NbMoSe₂Te₂ (space group P3m1, No. 156) by rVV10 -> volume 24.8 Å³/atom
Mg₂HgO₃ (space group I4/mmm, No. 139) by TASK -> density of states within about 0.2 eV of the Fermi level 0.023 states/eV per atom
GaAlBAs₃ (space group P3m1, No. 156) by DFT-r2SCAN (remark: doubtful: two programs disagree under PBEsol) -> lattice thermal conductivity along the c axis at 300 K 23.85 W/(m K)
Al₄BAs₅ (space group R3m, No. 160) by TASK -> hole mass (harmonic mean over directions) 0.239 m_e
Ti (space group Fddd, No. 70) by PBEsol+DMFT -> largest lasting moment of a d shell in the paramagnet 0.304 μB, largest instantaneous moment of a d shell 1.706 μB, mass enhancement of the quasiparticles 1.287
Ta (space group Im-3m), +2% uniaxial strain along [001] by DFT-PBEsol -> phonon-limited resistivity at 300 K 13.0 μΩ cm; vs measured: unstrained Ta (Im-3m): resistivity = 13.5 μΩ cm (298 K)
3R-MoTe₂ by r²SCAN+rVV10 -> lowest optical phonon at the zone centre (negative if imaginary) 120.3 cm⁻¹, mean lattice thermal conductivity at 300 K 18.43 W/(m K), lattice thermal conductivity across the c axis at 300 K 26.59 W/(m K), mean lattice thermal conductivity at 300 K with a single isotope of each element 19.66 W/(m K); vs measured: MoTe2 (P63/mmc): thermal conductivity = 2.5 W/(m K) (single crystal, along c, 300 K, TDTR), thermal conductivity = 19 W/(m K) (single crystal, in the basal plane, 300 K, beam-offset TDTR)
RbCu₃SSe (space group P3m1, No. 156) by DFT-r2SCAN -> volume 26.1 Å³/atom